Calculated properties

[DFT (LDA)] orthorhombic PbSiGe6 [Amm2, no. 38]: mean atomic volume = 24.4 Å^3/atom
[DFT (PBE)] LiGeNO [Pca21] (remark: doubtful: it includes the strain energy of another functional's geometry): formation energy = -1.17 eV atom⁻¹
[revPBE] Fe3C, (100)-oriented film, around 8 angstroms thick, outermost iron swapped out for cobalt: magnetic moment per atom = 1.47 Bohr magnetons per atom
[r2SCAN+rVV10] MnBi2Se2Te2 [P1], As substituting for Se (next to 3 Bi), 1 in 8 (remark: doubtful: the moment doesn't fit the electron count, so bands are partly filled on this k-mesh): total magnetic moment per cell = 0.817 μ_B, max. atomic spin moment ms = 4.312 μ_B
[r2SCAN+D3(BJ)] trigonal Si2CGe [P3m1, no. 156], B_C (site 2 of 2), doped with 25% boron: electronic DOS in a window of about ±0.4 eV centered on the Fermi energy = 0.146 states/eV per atom
[DFT (r2SCAN)] orthorhombic CoNiGeSi [Pmm2, no. 25]: electronic DOS in a window of about ±0.2 eV centered on the Fermi energy = 0.497 states/eV per atom, average vF = 3.270 10⁵ m/s
[SevenNet-l3i5 (machine-learned potential)] monoclinic Sn2Si4C5Ge [Cm, no. 8]: formation energy = 0.33 eV atom⁻¹
[MACE-MPA-0 (machine-learned potential)] tetragonal Cu2OSe [P-4m2, no. 115]: B0 = 76 GPa
[DFT (r2SCAN)] wurtzite ZnO [P63mc], (10-10) surface, 5.7 Å film: E_vac − E_VBM = 6.06 eV [measured: ionisation energy = 8 eV ((10-10) face)]
[PET-OMat-S (machine-learned potential)] In3As2Sb [P3m1], neutral In-on-Sb antisite, 24-atom cell, from the pure elements: E_form = 1.12 eV
[LDA (VWN)] orthorhombic WMoTe4 [Pmma, no. 51], free-standing 2D crystal, 2-layer stack: calculated bandgap energy = 0.97 eV
[DFT (PBE)] tetragonal Fe4Co3Pt [P4/mmm, no. 123]: mean atomic volume = 12.2 Å^3/atom
[AM05] orthorhombic TaW(100) surface [Cmmm, no. 65], 4.8 Å thick film (remark: doubtful): electronic DOS in a window of about ±0.2 eV centered on the Fermi energy = 1.317 states/eV per atom
[AM05] Ge3Si3N8 [P-6], Al substituting for Ge, 1 in 6 (remark: doubtful: the moment doesn't fit the electron count, so bands are partly filled on this k-mesh): total magnetic moment per cell = 0.845 μ_B, max. atomic spin moment ms = 0.179 μ_B
[DFT (PBEsol)] WMoSi4 [P21/m], Ge substituting for Si (next to 2 Mo, 5 Si and 3 W), 1 in 16: electronic DOS in a window of about ±0.4 eV centered on the Fermi energy = 0.127 states/eV per atom
[PBE+D3(BJ)] monoclinic Mo2SSe3 [P2/m, no. 10], free-standing 2D crystal, 1L: calculated Eg^dir = 1.573 eV
[r2SCAN+rVV10] rhombohedral PbCdI4 [R-3m, no. 166], Al_Pb, sublattice concentration 1/4 (remark: doubtful: it includes the strain energy of another functional's geometry): substitution energy E_sub = 1.23 eV
[DFT (PBE)] tetragonal Co2Pd(110) surface [I4/mmm, no. 139], 5.6 Å thick film: electronic DOS in a window of about ±0.2 eV centered on the Fermi energy = 1.107 states/eV per atom, spin polarisation in the vicinity of the Fermi level = -73.47 %, max. atomic spin moment ms = 2.008 μ_B
[DFT (PBEsol)] monoclinic Mg4ZnO5 [C2/m, no. 12], Li_Mg (site 1 of 2), doped with 25% lithium: total magnetic moment per cell = 1 μ_B, max. atomic spin moment ms = 0.271 μ_B
[DFT (PBE)] MgS, (001)-oriented film, around 10 angstroms thick, outermost magnesium swapped out for strontium: calculated Eg^dir = 1.951 eV
[MACE-MPA-0 (machine-learned potential)] 3C-SiC, Sb_Si, sublattice concentration 1/16: substitution energy E_sub = 3.59 eV
[SevenNet-0+D3(BJ) (machine-learned potential)] Sr6PbSnO2 [P4/mmm]: mean atomic volume = 27.1 Å^3/atom
[WC] cubic InW [Pm-3m, no. 221]: electronic DOS in a window of about ±0.4 eV centered on the Fermi energy = 0.965 states/eV per atom, Drude ħω_p (rms average over x, y and z) = 6.347 eV, direction-averaged ρλ = 7.422 10⁻¹⁶ Ω m²
[HSE06@PBE] orthorhombic CsRb6Na5O12 [Pmm2, no. 25]: calculated bandgap energy = 3.15 eV
[PBEsol+D3(BJ)] ZnSnS3 [R3c], neutral Zn-on-Sn antisite, 30-atom cell (remark: doubtful: the moment doesn't fit the electron count, so bands are partly filled on this k-mesh): total magnetic moment per cell = 1.457 μ_B, max. atomic spin moment ms = 0.108 μ_B
[EAM (force field)] tetragonal Cu5Ag3 [I4/mmm, no. 139] (remark: doubtful: the cell and its end members may not have kept one structure): ΔE_mix vs. Fm-3m Ag and Fm-3m Cu = 110.1 meV/atom
[DFT (PBEsol)] rhombohedral GaAlP2(11-20) surface [R3m, no. 160], 5.8 Å thick film: nearest-neighbor distance averaged over all atoms = 2.338 Å, separation of the film's two opposite outermost atomic planes = 4.261 Å, min. internuclear distance = 2.318 Å
[GFN1-xTB (tight binding)] orthorhombic Ge3Si5 [Amm2, no. 38], +1% biaxial epitaxial strain on (100), i.e. {110} referred to the cubic parent cell: calculated electronic gap between occupied and empty levels = 0.000 eV
[r2SCAN+D3(BJ)] wurtzite CdSe [P63mc], (11-20) surface, 10.8 Å film: conduction band minimum below the vacuum level = 4.18 eV [measured: CdSe (hexagonal, P63mc): electron affinity = 4.95 eV]
[PET-OMat-S (machine-learned potential)] CuZnS4 [P21/c]: Voigt–Reuss–Hill shear modulus = 24.61 GPa, modulus of elasticity (Hill average) = 66.11 GPa
[PET-OMat-S (machine-learned potential)] triclinic Al2Ga4P3As3 [P1, no. 1]: formation energy = -0.43 eV atom⁻¹
[DFT (LDA)] In2PSb [R3m], Cd substituting for In (next to 1 P and 3 Sb), 12.5% Cd: electronic DOS in a window of about ±0.4 eV centered on the Fermi energy = 0.182 states/eV per atom